First-principles data

When TaGe₂ [I4/mmm, tetragonal] (+1% [100] uniaxial strain) is calculated with LDA, the volume is 16 Å^3/atom. Experiment gives unstrained TaGe2 (P6222) a volume of 15.79 Å³/atom (diffraction).
We ran PET-OMat-S (machine-learned potential) on ordered Mg₀.₅Zn₀.₅O [Pm, monoclinic] ((010) plane strained biaxially by +2%) and found that its volume is 13 Å^3/atom.
We ran PBEsol on NbScBa₂O₆ [Pmm2, orthorhombic] and found that its volume is 14 Å^3/atom.
We ran MACE-MPA-0 (machine-learned potential) on ordered Cd₀.₅Zn₀.₅S [Cm, monoclinic] and found that its volume is 23 Å^3/atom.
We ran LDA on Al₂GaBN₄ [Pmm2, orthorhombic] and found that its volume is 9 Å^3/atom.
When InGa2Sb3 [I-4m2] is calculated with PET-OMAD-S+D3(BJ) (machine-learned potential), the volume is 29 Å^3/atom.
We ran PET-OMAD-S+D3(BJ) (machine-learned potential) on InLiCs₂Cl₆ [R3̄m, rhombohedral] ((0001) plane strained biaxially by -0.8%) and found that its volume is 25 Å^3/atom. In the lab, unstrained InLiCs2Cl6 (R-3m) shows a volume of 28.02 Å³/atom (diffraction).
We ran LDA on HfS₂ [Pa3̄, cubic] and found that its volume is 20 Å^3/atom.
We ran PBE on Dy2O2Te [I4/mmm] (+0.75% biaxial strain in the (001) plane) and found that its volume is 20 Å^3/atom. As measured, unstrained Dy2O2Te (I4/mmm) has a volume of 19.09 Å³/atom (diffraction).
We ran PBE on tetragonal K₂TeBr₆ and found that its volume is 37 Å^3/atom. In the lab, K2TeBr6 (Fm-3m) shows a volume of 34.47 Å³/atom (diffraction).
When Ga4P2SbAs [Cm] (-2.4% biaxial strain in the (001) plane) is calculated with PBEsol, the volume is 22 Å^3/atom.
We ran LDA on CuNaS [P4/nmm, tetragonal] ((001) plane strained biaxially by +1%) and found that its volume is 16 Å^3/atom.
When PtCo₂RuSi₈ [P2/m, monoclinic] is calculated with PBEsol, the volume is 14 Å^3/atom.
When ordered Mg₀.₂₅Zn₀.₇₅O [P3m1, trigonal] ((0001) plane strained biaxially by +1%) is calculated with PET-OMat-S+D3(BJ) (machine-learned potential), the volume is 12 Å^3/atom.
When AlB2-type VB₂ is calculated with BLYP, the volume is 8 Å^3/atom. Experiment gives VB2 (P6/mmm) a volume of 7.93 Å³/atom (295 K, diffraction).
We ran PBE on SnTi₂Ba₃O₉ [Amm2, orthorhombic] and found that its volume is 14 Å^3/atom.
When HgPtSb₃ [I4mm, tetragonal] is calculated with PBE+D3(BJ), the volume is 23 Å^3/atom.
We ran LDA on 2H-AlN and found that its volume is 10 Å^3/atom. Experimentally, it has a volume of 10.43 Å³/atom (diffraction).
When WN [P6₃/mmc, hexagonal] (under an applied pressure of 8 GPa) is calculated with SevenNet-0 (machine-learned potential), the volume is 10 Å^3/atom. Experimentally, WN (P-6m2) at ambient pressure has a volume of 10.23 Å³/atom (diffraction).
When TaNbC [P3m1] (-0.75% biaxial strain in the (0001) plane) is calculated with PET-MAD-S 1.6 (machine-learned potential), the volume is 14 Å^3/atom.
We ran vdW-DF2 on CuTa [R3̄m, rhombohedral] and found that its volume is 17 Å^3/atom.
We ran PBE on ZrTiO4 [Cmmm] (-2% biaxial strain in the (001) plane) and found that its volume is 12 Å^3/atom.
When GaBP₂ [P3m1, trigonal] is calculated with PW91, the volume is 16 Å^3/atom.
We ran PET-OMAD-S (machine-learned potential) on LuCu2Li [Fm-3m] and found that its volume is 16 Å^3/atom.